Crystal, Space group, Case, Theory, Remark, Result, measured
orthorhombic Cu₂ZnSiSe₄ (copper zinc silicon selenide), Pmn2₁, "niobium substituting for silicon, 1 out of 4", GGA-PBEsol, doubtful, theoretical widest gap near the Fermi level 0.550 eV, "undoped Cu2ZnSiSe4 (orthorhombic, wurtzite-derived, Pmn21): band gap 2.2 eV"
monoclinic cobalt metagermanate, -, -, CAM-B3LYP, -, theoretical widest gap near the Fermi level 6.306 eV; theoretical gap between filled and empty levels 6.306 eV; largest spin moment on one atom 2.703 μB, "ordered moment 4.39 μB (single crystal, for Co, 3 K, single-crystal neutron diffraction)"
rhombohedral RbPt₂Se₃, R3̄m, "sulfur substituting for selenium, 1 out of 12", GGA-PBEsol, -, theoretical widest gap near the Fermi level 0.937 eV; theoretical gap between filled and empty levels 0.937 eV, -
CaScCuSe3, Cmcm, "Ni substituting for Cu, 1 in 6", HSE03, doubtful: the cell isn't fully relaxed, theoretical widest gap near the Fermi level 1.253 eV; theoretical gap between filled and empty levels 1.253 eV; net spin moment of the cell 1 μB; largest spin moment on one atom 0.936 μB, -
orthorhombic Ag₂SeO₄ (silver selenate), Fddd, -, HSE06, -, theoretical widest gap near the Fermi level 2.193 eV; theoretical gap between filled and empty levels 2.193 eV, -
SiAsS, -, "neutral arsenic antisite on the sulfur site in a sheet, 36-atom simulation cell", HSE06, -, theoretical widest gap near the Fermi level 1.412 eV; theoretical gap between filled and empty levels 1.412 eV; net spin moment of the cell 1 μB; largest spin moment on one atom 0.371 μB, -
trigonal KAgRuCl₆, P312, "selenium substituting for chlorine, dopant: Se, 16.7%", r²SCAN, -, theoretical widest gap near the Fermi level 0.949 eV; theoretical gap between filled and empty levels 0.274 eV, -
tetragonal Cd₂OSe, I4̄2d, "copper substituting for cadmium, 1 out of 16", HSE06, -, theoretical widest gap near the Fermi level 0.916 eV; theoretical gap between filled and empty levels 0.916 eV; net spin moment of the cell 1 μB; largest spin moment on one atom 0.574 μB, -
cubic ordered CuI₀.₇₅Cl₀.₂₅, P4̄3m, "neutral vacancy on the chlorine sublattice, 32-atom simulation cell", GGA-PBEsol, -, theoretical widest gap near the Fermi level 1.589 eV; theoretical gap between filled and empty levels 0.000 eV, -
trigonal Mg₃Zn₃Se₄Te₂, P3m1, -, HSE06, -, theoretical widest gap near the Fermi level 1.933 eV; theoretical gap between filled and empty levels 1.933 eV, -
Y2CI2, P-3m1, "neutral Y vacancy, 45-atom cell", r2SCAN+D3(BJ), -, theoretical widest gap near the Fermi level 0.551 eV; theoretical gap between filled and empty levels 0.096 eV, -
clinopyroxene CaZnGe₂O₆, C2/c, "indium substituting for germanium, 1 out of 8", GGA-PBEsol, -, theoretical widest gap near the Fermi level 2.257 eV; theoretical gap between filled and empty levels 0.000 eV, -